DFT results

| crystal | symmetry | case | functional | remark | result | expt. |
|---|---|---|---|---|---|---|
| SnW3Ta2 | Cmmm | - | SG4 | - | D(E) averaged from about 0.2 eV below to about 0.2 eV above EF 0.584 states/eV per atom | - |
| Cd2GeO4 | I4/mmm | - | r²SCAN | - | density ρ 7.445 g/cm^3; average nearest-neighbour interatomic distance 1.965 Å; lattice constant a 3.714 Å; ⟨d⟩ from the Cd site to its 9 NNs 2.548 Å | Cd2GeO4 (olivine, Pnma): density 6.4 g/cm³ (direct density measurement) |
| Cu3PTe2S2 | Pc | - | HSE | - | computed band gap Eg 0.9 eV | - |
| Cd2Pd5Ag | I4/mmm | - | r²SCAN | doubtful | c 7.509 Å | - |
| Hf2CaBa3O8 | P-3m1 | - | TPSS | - | CBM effective mass 0.42 mₑ | - |
| Be4HgS2Te3 | R3m | - | HSE | - | computed minimum vertical band gap 0.560 eV | - |
| Au2Mg2Ba | I4/mmm | - | GGA-PBEsol | - | lowest zone-center optical phonon frequency (negative if imaginary) 66.40 cm^-1 | - |
| InFe2Hf2 | P4/mbm | - | MACE-MPA-0 (machine-learned potential) | - | elastic stiffness c44 73.60 GPa; Poisson's ratio (Voigt–Reuss–Hill average) 0.292; longitudinal sound velocity vl (polycrystalline) 3.986 km/s; transverse sound velocity vt of the polycrystalline aggregate 2.159 km/s; θD^el 279.2 K | - |
| Mg5CaAs4 | P-3m1 | under biaxial strain of +2% in the (0001) plane | HSE | - | computed band gap Eg 1.4 eV | - |
| IrRhZnAl | P4222 | - | rev-vdW-DF2 | doubtful | D(E) averaged from about 0.4 eV below to about 0.4 eV above EF 0.326 states/eV per atom | - |
| Cr2B3 | Cmcm | strained +2.4% in shear between [100] and [001] | OFR2 | - | D(E) averaged from about 0.2 eV below to about 0.2 eV above EF 0.624 states/eV per atom | - |
| L10 PtCo | P4/mmm | +0.5% uniaxial deformation along [001] | optB88-vdW | - | net magnetic moment μ 1.1 Bohr magnetons per atom | unstrained PtCo (P4/mmm): net moment 1.2 μB/atom |
| AgAuAl | Cmcm | - | PET-OMat-S (machine-learned potential) | - | cell volume per atom 17 Å3/atom | - |
| GaZn4Y | Cmmm | - | HSE | - | D(E) averaged from about 0.2 eV below to about 0.2 eV above EF 0.191 states/eV per atom | - |
| ZrP2O6H2 | P-3m1 | under biaxial strain of -0.8% in the (0001) plane | r2SCAN+D3(BJ) | - | cell volume per atom 12 Å3/atom | unstrained ZrP2O6H2 (P-3m1): volume 12.89 Å³/atom (diffraction) |
| InScSe3 | R3m | - | rev-vdW-DF2 | - | polycrystalline shear modulus in the Voigt-Reuss-Hill approximation 18.62 GPa; Young's modulus (Voigt–Reuss–Hill average) 47.50 GPa; elastic stiffness c11 77.97 GPa; elastic stiffness c12 27.25 GPa; elastic stiffness c13 16.76 GPa | - |
| high-pressure clinoenstatite (MgSiO3) | C2/c | -1% biaxial strain in the (100) plane | mBEEF | - | median energy of optical transitions 14.06 eV | - |
| KAlO2 | Pbca | - | r²SCAN | - | CBM effective mass 0.43 mₑ | - |
| ULi6O6 | R-3m | under biaxial strain of +3% in the (0001) plane | HSE06+BSE | doubtful | binding energy Eb of the lowest-energy direct exciton 2.251 eV; lowest bright exciton energy 3.241 eV | - |
| Al5Co2Ta | I4/mmm | at 1.5 gigapascals | HSE | - | D(E) averaged from about 0.2 eV below to about 0.2 eV above EF 0.101 states/eV per atom | - |
| ScNaS2 | R-3m | uniaxial ε_[11-20] = +3%, ε⊥ = 0 | HSE | - | computed band gap Eg 2.7 eV | - |
| AlFe3Ti2 | P4/mmm | - | GGA-PBEsol | - | lowest zone-center optical phonon frequency (negative if imaginary) 133.1 cm^-1 | - |
| Ti6C | P-31m | - | r2SCAN+SOC | - | formation enthalpy -0.3 eV/atom | - |
| Ti4O5 | I4/m | under biaxial strain of +1% in the (001) plane | GGA-PBEsol | - | cell volume per atom 10 Å3/atom | - |
| Al6Rh2IrCo2Ru | Pmm2 | - | r2SCAN+rVV10 | - | formation enthalpy -0.9 eV/atom | - |
| Y4CoNi3Sn2 | Cm | -1.5% biaxial strain in the (010) plane | r²SCAN | - | cell volume per atom 20 Å3/atom | - |
| TiZrN2 | C2 | ε_biax = -4.5% in the (010) plane, all other strains zero | HSE | - | computed band gap Eg 0.0 eV | - |
| Zn5Pb2S5Se2 | R3m | - | SG4 | - | CBM effective mass 0.83 mₑ | - |
| stannite CdCu2GeTe4 | - | - | r²SCAN | - | cell volume per atom 29 Å3/atom | - |
| Ti2LaBaO6 | P4/mmm | at 5 gigapascals | r²SCAN | - | computed band gap Eg 0.0 eV | - |
| Sn5Co4Fe | P4/mmm | - | GGA-PBEsol | - | R(589 nm) 49.28 % | - |
| AuAlSiSe4 | I-4 | - | SCAN | - | reciprocal of the direction-averaged inverse hole effective mass 1.069 mₑ | - |